First-principles data

Q: What does r2SCAN+D4 give for SiS2 (P63/mmc)?
A: The formation energy from the elements is -0.23 eV per atom.
Experimentally, SiS2 (Ibam) has a formation enthalpy of -250.6 kJ/mol (298 K).

Q: What does rev-vdW-DF2 give for H3PS4 (Cm)?
A: The formation energy from the elements is -0.18 eV per atom.

Task: estimate the DFT-PBEsol result for Ba3HfMn2O9 (P3m1).
Answer: total magnetic moment per atom 0.00 μB/atom

Q: What does DFT-PBEsol give for Ce2CuRuSi2 (P-4m2) ((001) in-plane biaxial strain of -1.5%)?
A: The total magnetic moment per atom is 0.21 μB/atom.

Task: estimate the hybrid DFT (HSE06) result for Al5As3PSb (Imm2) (remark: doubtful).
Answer: conduction-band effective mass 0.35 mₑ

Task: estimate the DFT (r2SCAN) result for BBrO3Sn2 (P321).
Answer: atomic volume 19.5 Å^3/atom

Q: What does DFT-PBEsol give for F6K2Li (P-62m) (remark: doubtful: a missing or small moment may come from starting with too little spin, or none)?
A: The average DOS within approximately ±0.2 eV of the Fermi level is 1.864 states/eV per atom.

Q: What does PET-OMat-S (machine-learned potential) give for AlCdGaS2Te2 (C2)?
A: The atomic volume is 28.5 Å^3/atom.

Q: What does optPBE-vdW give for C10H10Cl2HgN6O2 (P-1)?
A: The atomic volume is 11.4 Å^3/atom.
When C10H10Cl2HgN6O2 (P-1) is measured, the volume is 11.54 Å³/atom (298 K, diffraction).

Q: What does PET-OMAD-S (machine-learned potential) give for Al (Pa-3)?
A: The atomic volume is 16.9 Å^3/atom.
Experimentally, Al (Fm-3m) has a volume of 16.60 Å³/atom (diffraction).

Task: estimate the DFT-PBEsol result for a two-dimensional (2D) nanosheet of CrTe2.
Answer: lattice parameter a 3.616 angstrom, mean NN distance 2.661 angstrom and z_max − z_min of the atomic positions 3.301 angstrom

Q: What does PBEsol+SOC give for Co2In (P63/mmc)?
A: The average DOS within approximately ±0.2 eV of the Fermi level is 2.015 states/eV per atom, the largest atomic spin magnetic moment is 1.605 Bohr magnetons and the largest absolute orbital contribution to an atom's magnetic moment is 0.141 Bohr magnetons.

Q: What does hybrid DFT (HSE06) give for BeCaO2 (I-42d) ((001) in-plane biaxial strain of +1%)?
A: The lattice parameter a is 5.063 angstrom, the unit-cell parameter c is 6.372 angstrom, the D_calc is 3.297 g/cc, the mean NN distance is 1.837 angstrom, the smallest first-neighbour distance of beryllium is 1.674 angstrom and the d_max from Be to its first coordination shell is 1.674 angstrom.

Q: What does DFT (r2SCAN) give for GeIrV (P-42m)?
A: The formation energy from the elements is -0.39 eV per atom.

Task: estimate the DFT-PBEsol result for Br2GaI (P63/mmc) (remark: doubtful: it relaxed to a cell whose proportions differ from the given one's by over 8%).
Answer: static dielectric constant ε0 15.5

Q: What does RPA@r2SCAN give for NbTa5 (P-3m1)?
A: The formation energy from the elements is 0.01 eV per atom.

Task: estimate the BEEF-vdW result for Ta2CSeTe (P3m1).
Answer: average DOS within approximately ±0.2 eV of the Fermi level 0.206 states/eV per atom, arithmetic mean of the Voigt and Reuss shear moduli 36.51 GPa, Hill-averaged Young's modulus 86.52 GPa, elastic stiffness c11 213.6 GPa, elastic stiffness c12 35.18 GPa and elastic stiffness c13 7.30 GPa

Task: estimate the rev-vdW-DF2 result for As2GeTe4 (R-3m) (-1% [11-20] uniaxial strain).
Answer: lattice parameter a 4.120 angstrom, unit-cell parameter c 39.80 angstrom, D_calc 6.276 g/cc, mean NN distance 2.895 angstrom, smallest first-neighbour distance of arsenic 2.849 angstrom and d_max from As to its first coordination shell 3.015 angstrom
Experiment gives unstrained As2GeTe4 (trigonal, R-3m) a = 4.083, c = 40.38 Å and a density of 6.26 g/cm³ (X-ray density).

Q: What does DFT-PBEsol give for CuNi4Se8 (F-43m)?
A: The atomic volume is 18.5 Å^3/atom.

Task: estimate the DFT (r2SCAN) result for AuHf2Pt3Zr2 (Fmm2).
Answer: atomic volume 19.0 Å^3/atom

Q: What does v2-sregTM give for CoTaW6 (P4/mmm) (cell parameters taken from TaW6Mo)?
A: The average DOS within approximately ±0.2 eV of the Fermi level is 0.547 states/eV per atom, the DOS spin polarization near EF is 4.42 % and the largest atomic spin magnetic moment is 1.610 Bohr magnetons.

Task: estimate the DFT (r2SCAN) result for AsAuO2 (C2/m).
Answer: conduction-band effective mass 0.41 mₑ

Task: estimate the DFT-PBEsol result for Ba2ZnF6 (I4/mmm).
Answer: conduction-band effective mass 0.56 mₑ

Q: What does r2SCAN+D3(BJ) give for AgSbS16F6 (C2/c)?
A: The calculated Eg^dir is 2.899 eV.

Q: What does DFT-PBEsol give for AlCLu (Cmcm)?
A: The average DOS within approximately ±0.2 eV of the Fermi level is 0.123 states/eV per atom.

Q: What does rVV10 give for C4H12F2CuN20 (P4nc)?
A: The arithmetic mean of the Voigt and Reuss shear moduli is 17.19 GPa, the Hill-averaged Young's modulus is 43.59 GPa, the elastic stiffness c11 is 67.78 GPa, the elastic stiffness c12 is 39.03 GPa, the elastic stiffness c13 is 18.62 GPa and the elastic stiffness c33 is 29.97 GPa.

Q: What does GW (G₀W₀@PBEsol) give for AuS2Sb (Pnma) (under 3 GPa pressure)?
A: The calculated Eg^dir is 1.228 eV and the median of the energy distribution of optical transitions is 3.546 eV.

Q: What does BEEF-vdW give for Li2GeI4 (I4/mmm)?
A: The formation energy from the elements is -0.80 eV per atom.

Task: estimate the SCC-DFTB+LJ (tight binding) result for C38H52N2O2 (P-1) (remark: doubtful).
Answer: conduction-band effective mass 8.09 mₑ

Task: estimate the Stillinger-Weber (force field) result for ordered Cd0.25Hg0.75S (Pc).
Answer: relative energy vs. I-42m ordering 0.010 meV atom⁻¹

Task: estimate the hybrid DFT (HSE06) result for Al4As3InN2 (I-4m2).
Answer: atomic volume 17.6 Å^3/atom

Task: estimate the DFT (r2SCAN) result for Ni3In (I4/mmm).
Answer: Debye characteristic temperature from elastic data 342.6 K
In experiments on Ni3In (P63/mmc), the Debye temperature is 297 K (single crystal, calorimetric, low-temperature specific heat).